Calculated properties

Compound	Space group	Case	Functional	Mean atomic volume [Å^3/atom]	expt.
Pt3In	I4/mmm	-	hybrid DFT (HSE06)	16.2	Pt3In (Pm-3m): volume = 15.86 Å³/atom (diffraction)
CuMoO4	C2/c	-	rVV10	12.1	CuMoO4 (P-1): volume = 12.68 Å³/atom (diffraction)
Sc3Co2Zn	P4/mmm	spin-unpolarized	DFT (PBEsol)	15.7	-
GeSn8C	R3m	-	GFN1-xTB (tight binding)	28.1	-